Simulation summary

With HSE06@PBE, we obtain for monoclinic ZrCl4 in P2/c (biaxially strained by +2.4% in the (010) plane, cell otherwise fixed) a calculated band gap of 5.24 eV.
With DFT (PBEsol), we obtain for rock-salt CaTe in Fm-3m a calculated band gap of 1.38 eV. As measured, it has an optical gap of 4.1 eV.